Computed values

Compound	Space group	Case	Method	Remark	Result	measured
WAlB4	P6/mmm	-	rev-vdW-DF2	-	DOS within ~0.2 eV of E$_F$ 0.349 states/eV per atom	-
trigonal AgScS$_2$	No. 156	-	DFT-PBEsol	-	atomic volume 20 Å^3/atom	-
monoclinic AuAgCuNa$_3$C$_6$	No. 8	-	PET-MAD-S 1.6 (machine-learned potential)	-	atomic volume 18 Å^3/atom	-
Hf3ZrC2N2	P-6m2	-	DFT (LDA)	-	DOS within ~0.2 eV of E$_F$ 0.241 states/eV per atom	-
tetragonal Pd$_4$RuCo$_3$Si$_4$	No. 121	-	r²SCAN+rVV10	-	atomic volume 13 Å^3/atom	-
trigonal IrLiRb$_2$Br$_6$	No. 164	-	TM	doubtful	hole effective mass m$_h$* harmonically averaged over directions 2.011 m_e	-
β-MoB	Cmcm	+3.6% biaxial strain in the (100) plane	DFT-HSE06	-	atomic volume 11 Å^3/atom	unstrained MoB (I41/amd): volume 10.23 Å³/atom (diffraction)
tetragonal CuRhTi	No. 107	-	r²SCAN-L	-	theoretical E$_{gap}$ 0.0 eV	-
perovskite AlTi$_3$C	-	under biaxial strain of -1.2% in the (001) plane	DFT-PBEsol	-	lowest Γ-point phonon frequency excluding acoustic modes (imaginary reported as negative) 226.0 cm-1	-
trigonal Ga$_2$In$_2$PSb$_3$	No. 156	-	DFT-r2SCAN	-	calculated density 5.335 g/cm³; mean nearest-neighbour (NN) spacing 2.652 Å; lattice constant a 4.360 Å; c-axis length 14.47 Å; mean P-site bond distance (CN = 4) 2.585 Å	-
tetragonal Ti$_3$Se$_2$	No. 139	at the lattice parameters of Hf$_3$Se$_2$	BEEF-vdW	-	DOS within ~0.2 eV of E$_F$ 0.671 states/eV per atom	-
orthorhombic Al$_2$Ir	No. 71	-	r²SCAN+SOC	-	theoretical E$_{gap}$ 0.0 eV	-